Calculated properties

compound & space group & system & functional & remark & result & experiment \\
\hline
delta-titanium nitride & - & under biaxial strain of +3% in the (001) plane, other dimensions fixed & GGA-PBE & - & lowest Γ-point phonon frequency excluding acoustic modes (imaginary reported as negative) 415.4 cm⁻¹ & - \\
ZnSiN2 (zinc silicon nitride) & R3m & pressure: 5 GPa & CHGNet 0.3.0+D3(BJ) (machine-learned potential) & - & volume 10.3 Å³ per atom & - \\
GeMoS3 & P21/m & - & DFT-LDA & - & average DOS within approximately ±0.2 eV of the Fermi level 0.163 states/eV per atom & - \\
MgCu2ZnO4 & Pmmm & - & GGA-PBEsol & - & average DOS within approximately ±0.2 eV of the Fermi level 0.358 states/eV per atom & - \\
MgZnO2 & P3m1 & 33% unlike-species pairs, P3m1 ordering & GGA-PBE & - & volume 12.3 Å³ per atom & - \\
AuCu3-type YIn3 & - & - & GGA-PBEsol & - & average DOS within approximately ±0.2 eV of the Fermi level 0.470 states/eV per atom; VRH shear modulus G 30.38 GPa; Hill-averaged Young's modulus 78.48 GPa; second-order elastic constant C11 100.2 GPa; second-order elastic constant C12 43.97 GPa; second-order elastic constant C44 31.99 GPa & - \\
Fe2Pt3Ni3 & P4mm & (001) biaxial strain, ε = +1% & PET-OMat-S (machine-learned potential) & - & strain energy per atom 1.909 meV atom⁻¹; average of the two in-plane principal stresses (tension taken as positive) 2.236 GPa & - \\
α-quartz SiO2 & P3121 & -2% biaxial strain in the (0001) plane & MS2 & - & calculated band gap 6.41 eV & unstrained SiO2 (quartz, P3121): band gap = 9.0 eV (approximate) \\
TaWC2 & P4/mmm & under biaxial strain of +2.4% in the (001) plane, other dimensions fixed & GGA-PBEsol & without LO-TO splitting & highest phonon wavenumber at q = 0 (without LO–TO splitting) 629 cm⁻¹ & - \\
Cd2ZnTe3 & P3m1 & (0001) biaxial strain, ε = -1.2% & bond-order (force field) & - & strain energy per atom 2.362 meV atom⁻¹; average of the two in-plane principal stresses (tension taken as positive) -1.052 GPa & - \\
TaMoN & P4/nmm & - & r²SCAN & - & volume 12.4 Å³ per atom & volume = 12.34 Å³/atom (diffraction) \\
NbMn2Al & Fm-3m & fixed VMn2Al cell & r²SCAN & - & calculated band gap 0.00 eV & - \\